Simulation summary

- fcc Pt: LDA average volume per atom 14.7 Å3/atom [observed: volume 15.08 Å³/atom (diffraction)]
- ZnCdTe2 (P-4m2, #115), external pressure of 3 GPa: PBEsol average volume per atom 29.9 Å3/atom
- Mg2ZnO3 (P-6m2, #187), -0.5% isotropic strain within the (0001) plane: PET-OMAD-S (machine-learned potential) average volume per atom 11.1 Å3/atom
- PbLaAlO4 (I4mm, #107): r2SCAN average volume per atom 12.9 Å3/atom
- AsNbS4 (Cm, #8): PBE+D3(BJ) average volume per atom 20.0 Å3/atom
- KTi2CP (P4mm, #99): LDA average volume per atom 20.7 Å3/atom
- PbCdTe2 (R-3m, #166), +0.5% isotropic strain within the (11-20) plane: PET-OMAD-S (machine-learned potential) average volume per atom 30.1 Å3/atom
- Ba5Bi3 (P6_3/mcm, #193): PET-OMat-S (machine-learned potential) average volume per atom 46.6 Å3/atom
- Hf2TiVO8 (P2/m): SevenNet-0 (machine-learned potential) average volume per atom 11.6 Å3/atom
- Na4LiF5 (I4/mmm): PET-MAD-S 1.6 (machine-learned potential) average volume per atom 11.5 Å3/atom
- GaAlB2N4 (Cm): SevenNet-0 (machine-learned potential) average volume per atom 8.4 Å3/atom
- TaReSe4 (P2/m, #10): LDA average volume per atom 19.8 Å3/atom
- ReSeTe (P3m1, #156): PBE+D3(BJ) average volume per atom 21.2 Å3/atom
- CoPt (Pm-3m, #221): PBE average volume per atom 13.6 Å3/atom [observed: CoPt (P4/mmm): volume 13.34 Å³/atom (diffraction)]
- GaInO3 (R3c, #161): MACE-MPA-0+D3(BJ) (machine-learned potential) average volume per atom 11.2 Å3/atom [observed: GaInO3 (P63/mmc): volume 11.42 Å³/atom (diffraction)]
- HfZr3O8 (C2/m, #12): PBE average volume per atom 13.0 Å3/atom